Sc₂SnSe in R-3m, rhombohedral by GGA-PBEsol => atomic volume 21.6 Å³/atom
calcium fluoroberyllate in I4₁/a, tetragonal, +3.6% shear, axes [110] and [001] by optPBE-vdW => elastic strain energy 1.994 meV/atom, shear stress τ 1.574 GPa
ZrZnSb2 in Amm2, on the lattice of ZrAlSb2 by r²SCAN => mean nearest-neighbor separation 2.809 Å, average nearest-neighbor distance at the 7-coordinate Zn site 2.868 Å
SrMg₂Sn₂ in I4/mmm, tetragonal by GGA-PBEsol (remark: without LO-TO splitting) => highest phonon wavenumber at q = 0 (without LO–TO splitting) 301 cm⁻¹
Si₅C₃ in R3m, rhombohedral, +2% strain applied along the [0001] axis by GGA-PBEsol (remark: doubtful) => elastic strain energy 2.988 meV/atom
Au3TaSe4 in P-43m by HSE (remark: without LO-TO splitting) => highest phonon wavenumber at q = 0 (without LO–TO splitting) 245 cm⁻¹
titanium orthosilicate in P2/c, monoclinic by r²SCAN (remark: without LO-TO splitting) => highest phonon wavenumber at q = 0 (without LO–TO splitting) 867 cm⁻¹
In₃AlN₃Sb in Cm, monoclinic by PET-OMat-S (machine-learned potential) => K_0 91 GPa
wurtzite cadmium telluride, +0.75% (11-20) biaxial strain by r²SCAN => atomic volume 35.6 Å³/atom [experiment: unstrained CdTe (F-43m): volume = 34.01 Å³/atom (diffraction)]
NbFePtPd in I-4m2, tetragonal by GGA-PBEsol => longitudinal sound velocity v_l (polycrystalline) 5.240 km s⁻¹, polycrystalline transverse sound velocity 2.703 km s⁻¹, θ_D from elastic constants 370.5 K
BeAgAuGeS₄ in I-4, tetragonal by SG4 => atomic volume 19.0 Å³/atom
cadmium diarsenide in I4₁22, tetragonal by r²SCAN => elastic tensor component C44 32.95 GPa, VRH Poisson's ratio 0.290
MoZn₂Al in P4/mmm, tetragonal by LDA (remark: doubtful: it includes the strain energy of another functional's geometry) => ΔE_f -0.10 eV/atom
ordered Cs₁.₅Rb₀.₅AuP in Pm, monoclinic by r²SCAN => a 6.510 Å, b 6.647 Å, lattice parameter c 6.739 Å, theoretical density 5.684 g/cm3, mean nearest-neighbor separation 3.007 Å, lattice parameter β (conventional cell) 109.7 °
ordered Mg₀.₅Zn₀.₅Hf₀.₅Ti₀.₅N₂ in P2/m, monoclinic, +2.4% (001) biaxial strain, out-of-plane dimension fixed by HSE => calculated E_g 1.82 eV
V₂S in P4/nmm, tetragonal by optB88-vdW => calculated E_g 0.00 eV